Calculated properties

With GGA-PBE, we obtain for ZnCd3S3Se (space group Amm2, #38) a longitudinal speed of sound in a polycrystal of 4.107 km/s, a transverse speed of sound in a polycrystal of 2.020 km/s and an elastic Debye temperature of 229.9 K.

Calculations on PtSSe (space group P3m1) with GGA-PBEsol yield a mean Fermi velocity of 3.535 10⁵ m/s.

Calculations on Pb substituting for Ag (site 2 of 3) in Ag5In3 (space group P-3m1) (1 in 20) with r2SCAN meta-GGA (remark: doubtful) yield a substitution energy of 0.21 eV.

With PET-OMAD-S (machine-learned potential), we obtain for CaMgTe2 (space group P3m1) a shear modulus (Hill average) of 4.81 GPa, a Young's modulus (Hill average) of 13.60 GPa, an elastic constant C11 of 32.40 GPa, an elastic constant C12 of 21.62 GPa, an elastic constant C13 of 23.05 GPa and an elastic constant C33 of 42.57 GPa.

Calculations on a neutral vacant lithium site (site 2 of 2) in lithium tantalum niobium oxide (Li2TaNbO6) (space group R3, #146) (supercell size: 40 atoms, reference: pure elements) with GGA-PBEsol yield a formation energy of 5.63 eV.

Calculations on a sheet of Sc2Te3 (space group R-3m) (1 layer) with MACE-MPA-0+D3(BJ) (machine-learned potential) yield a formation energy of -1.10 eV per atom.

Calculations on ordered CoGe0.4Si0.6 (space group C2/m, #12) with GGA-PBEsol yield a lattice constant a of 12.74 Å, a lattice constant b of 3.858 Å, a lattice constant c of 4.804 Å, a density of 7.857 g/cm³, a mean distance to the nearest neighbour of 2.347 Å and a β of the conventional cell of 110.2 °.

Calculations on a neutral vacant indium site (11-fold site) in intermetallic In2Bi (space group P6_3/mmc, #194) (36-atom host supercell, In-rich regime) with RPBE (remark: doubtful: it includes the strain energy of another functional's geometry) yield a formation energy of -0.25 eV.

Calculations on an ordered Ba0.5Sr0.5O(110) slab (space group P4/mmm, #123) (slab thickness = 13.6 Å) with GGA-PBE yield an ionization energy of 3.07 eV.

With DFT-LDA, we obtain for intermetallic CoCu (space group C2/m, #12) a magnetic moment of 0.74 μB per atom.

With PBE+rVV10L, we obtain for a neutral interstitial boron atom in Be (space group P6_3/mmc, #194) (72-atom simulation cell) a density of states within about 0.4 eV of the Fermi level of 0.081 states/eV per atom.

Calculations on an ordered Ga0.5Al0.5Sb(010) slab (space group Pmc2_1, #26) (slab thickness = 7.5 Å) with GGA-PBEsol yield an electron affinity of 4.08 eV.

With r2SCAN meta-GGA, we obtain for neutral antisite germanium on the silicon sublattice (site 2 of 5) in ordered Ge0.375Si0.625 (space group Cm, #8) (32-atom simulation cell) a computed widest gap near the Fermi level of 0.753 eV and a computed gap between filled and empty levels of 0.753 eV.

With HSE06 hybrid DFT, we obtain for a neutral vacant gallium site (site 1 of 2) in indium gallium aluminum nitride (InGa2Al3N6) (space group P1, #1) (24-atom simulation cell) (remark: doubtful) a computed widest gap near the Fermi level of 0.726 eV.

Calculations on Nb2CSn MAX phase with r2SCAN meta-GGA yield a lattice constant a of 3.266 Å and a lattice constant c of 13.77 Å. Experiment gives it a = 3.24, c = 13.8 Å (MAX phase).

With GGA-PBEsol, we obtain for B2 AuZn (space group Pm-3m) a computed band gap of 0.00 eV. In the lab, it shows a band gap of 0 eV (CsCl type, a metal, no gap).

Calculations on mercury substituting for indium (site 1 of 2) in copper indium telluride (CuIn2Te4) (space group I-4, #82) (1 out of 10) with GGA-PBEsol yield a lattice constant a of 6.003 Å, a lattice constant c of 11.87 Å, a mean distance from the doped site to its 4 nearest neighbours of 2.801 Å and a change in volume per atom of -0.560 %.

Calculations on Li2AgGe (space group R-3m) with GGA-PBE yield a lattice constant a of 4.480 Å, a lattice constant c of 43.09 Å, a density of 5.171 g/cm³, a mean distance to the nearest neighbour of 2.645 Å and a shortest distance between two atoms of 2.568 Å. Measurements on it find a = 4.442, c = 42.71 Å (150 K, diffraction).

Calculations on ordered PtGe0.5Si0.5 (space group P2_1/m, #11) with GGA-PBEsol yield a density of states within about 0.4 eV of the Fermi level of 0.283 states/eV per atom.

With PBE+U, we obtain for Cl substituting for O (site 3 of 4) in HfTi3O8 (space group P2/m) (12.5% Cl) a net spin moment of the cell of 1 μB and a largest spin moment on one atom of 0.905 μB.

Calculations on intermetallic FeCoPtNi (space group P4mm, #99) with PET-OMat-S (machine-learned potential) yield a volume of 12.5 Å³ per atom.

Calculations on a diamond cubic Sn(001) slab (8.2-Å-thick slab passivated with hydrogen) with DFT-LDA yield an ionization energy of 5.04 eV.

Calculations on a neutral interstitial oxygen atom in BAs (space group I-4m2, #119) ((001) biaxial strain ε = -0.8%, 32-atom cell, B-rich limit) with GGA-PBE yield a formation energy of 0.07 eV.

Calculations on zirconium nickel phosphide (Zr2NiP) (space group P2_1/m, #11) with DFT-LDA (remark: doubtful: it includes the strain energy of another functional's geometry) yield a formation energy of -1.06 eV per atom.